| Formula | Symmetry | Case | Method | Remark | Result | experiment |
|---|---|---|---|---|---|---|
| orthorhombic LaBiO2Te | #62 | - | HSE | - | calculated band gap 1.8 eV | - |
| rhombohedral K3Ac2Ta3O12 | #146 | - | HSE | - | calculated band gap 5.0 eV | - |
| orthorhombic LiCrSe2 | #62 | - | r²SCAN | - | largest atomic moment 2.91 μB; magnetisation 0.00 T; lead of parallel spins over the best other order -1.6 meV per magnetic atom | - |
| hexagonal ScCuSi | #189 | - | r²SCAN | - | energy of formation -0.7 eV per atom | - |
| orthorhombic GeSi3C4 | #31 | - | GGA-PBE | - | energy of formation 0.0 eV per atom | - |
| trigonal CaInGaAs2 | #164 | - | GGA-PBE | - | volume 26 Å³ per atom | - |
| BaCrSiO4 | Pmn21 | - | r²SCAN+U | - | volume 15 Å³ per atom | - |
| Tl2Ag3InTe4 | P21/m | - | r²SCAN+rVV10 | - | net moment 0.0 μB per atom | - |
| monoclinic Li2CoMnO4 | #13 | - | r²SCAN+U | - | density 4.54 g/cm³; energy above competing phases 17 meV/atom | - |
| trigonal Al3BO6 | #157 | - | r²SCAN | - | volume 9 Å³ per atom | - |
| orthorhombic Sc2Ni2Si | #64 | - | r²SCAN | - | density 5.09 g/cm³; energy above competing phases 9 meV/atom; cohesive energy 5.13 eV/atom; states at Fermi level 0.45 per eV per atom | - |
| V3Os4Si | Im-3m | - | r²SCAN | - | calculated band gap 0.0 eV | - |
| triclinic Na3MgNbO5 | #1 | - | HSE | - | calculated least direct gap 5.58 eV | - |
| hexagonal CsMnI3 | #194 | - | r²SCAN | - | volume 41 Å³ per atom | volume = 40.42 Å³/atom (diffraction) |
| monoclinic Sb2S3 | #8 | - | r²SCAN+rVV10 | - | energy of formation -0.3 eV per atom | Sb2S3 (antimonite, Pnma): formation enthalpy = -34.656 kcal/mol (298 K) |
| ThZrO4 | C2/c | compare: mixture | GGA-PBEsol | - | volume in PBEsol 13.34 Å³ per atom; formation energy in PBEsol -3.689 eV per atom | - |
| Pr2NiSiO6 | R-3 | - | r²SCAN | - | bulk modulus 196 GPa | - |
| trigonal PtAs2O6 | #162 | - | r²SCAN | - | calculated least direct gap 1.05 eV | - |
| tetragonal Li2BaAs2 | #139 | - | HSE | - | calculated band gap 0.6 eV | - |
| tetragonal Li2PdF6 | #136 | - | r²SCAN+rVV10 | - | net moment 0.0 μB per atom | - |
| trigonal EuAcO2Se | #156 | - | r²SCAN | - | largest atomic moment 6.10 μB; magnetisation 0.67 T; size of the spin polarisation at Fermi level 98 %; lead of parallel spins over the best other order 5 meV per magnetic atom | - |
| CaBe(BH4)4 | P-4 | - | r²SCAN+rVV10 | - | net moment 0.0 μB per atom | - |
| orthorhombic DyPt2Si | #62 | - | GGA-PBE | 4f moments left out | net moment 0.0 μB per atom | - |
| cubic MgMnNi6 | #225 | - | r²SCAN | - | volume 11 Å³ per atom | - |
| monoclinic K3Mg2B11P14 | #4 | - | r²SCAN+rVV10 | - | density 2.58 g/cm³; energy above competing phases 36 meV/atom; cohesive energy 4.71 eV/atom | - |
| MoS2 | P31m | - | GGA-PBE | - | volume 21 Å³ per atom | MoS2 (R3m): volume = 17.68 Å³/atom (diffraction) |
| trigonal CoIr2Pd2 | #164 | - | r²SCAN | - | volume 14 Å³ per atom | - |
| monoclinic LiFeTiO4 | #8 | - | r²SCAN+U | the magnetic order is undecided | largest atomic moment 3.93 μB; lead of parallel spins over the best other order -80 meV per magnetic atom | - |
| tetragonal Li2NbH7 | #139 | - | r²SCAN | - | density 2.20 g/cm³; energy above competing phases 47 meV/atom; cohesive energy 2.82 eV/atom | - |
| orthorhombic Eu2ReH7 | #42 | - | r²SCAN+U, with Eu²⁺ and U = 5 eV | - | position of the lowest empty 4f level by r2SCAN+U 9.9 eV; position of the highest filled 4f level by r2SCAN+U -0.6 eV | - |
| CaCoRu2B2 | Cmmm | - | GGA-PBE | - | energy of formation -0.3 eV per atom | - |
| triclinic Li2Fe4S7 | #1 | - | r²SCAN | - | net moment 0.0 μB per atom | - |